{"compound": "BeAl2Te3Se", "space_group": "P1, No. 1", "method": "PET-OMAD-S (machine-learned potential)", "volume [Å³ per atom]": 26.5}
{"compound": "intermetallic CoPt2Cu", "space_group": "C2/m, No. 12", "method": "HSE12", "volume [Å³ per atom]": 14.0}
{"compound": "intermetallic BaCa2Zn", "space_group": "P4/mmm, No. 123", "method": "r2SCAN+SOC", "volume [Å³ per atom]": 37.5}
{"compound": "potassium nitride KN3", "space_group": "P4/mmm, No. 123", "method": "HSE06", "volume [Å³ per atom]": 17.9, "experiment": "KN3 (I4/mcm): volume = 16.62 Å³/atom (diffraction)"}
{"compound": "cotunnite-type PbBr2", "space_group": "Pnma", "system": "at 6 GPa", "method": "r2SCAN", "volume [Å³ per atom]": 26.8, "experiment": "PbBr2 (Pnma) at ambient pressure: volume = 30.34 Å³/atom (diffraction)"}
{"compound": "HfNbO4", "space_group": "I-4m2", "system": "at 12 GPa", "method": "vdW-DF3-opt2", "volume [Å³ per atom]": 12.3}
{"compound": "PbSnO3", "space_group": "R3m", "method": "PET-OMat-S (machine-learned potential)", "volume [Å³ per atom]": 14.4, "experiment": "PbSnO3 (Fd-3m): volume = 15.39 Å³/atom (diffraction)"}
{"compound": "TeAsI", "space_group": "P63mc", "method": "rVV10", "volume [Å³ per atom]": 33.0}
{"compound": "SnGeC", "space_group": "P3m1, No. 156", "method": "PET-OMat-S (machine-learned potential)", "volume [Å³ per atom]": 19.7}
{"compound": "copper silicide Cu7Si", "space_group": "Fm-3m, No. 225", "method": "PET-OMAD-S (machine-learned potential)", "volume [Å³ per atom]": 11.4}
{"compound": "potassium lithium copper bromide KLiCu2Br4", "space_group": "I222, No. 23", "method": "PBEsol", "volume [Å³ per atom]": 26.8}
{"compound": "indium aluminum nitride InAl3N4", "space_group": "P3m1, No. 156", "system": "+2% uniaxial strain along [0001]", "method": "r2SCAN", "volume [Å³ per atom]": 11.8}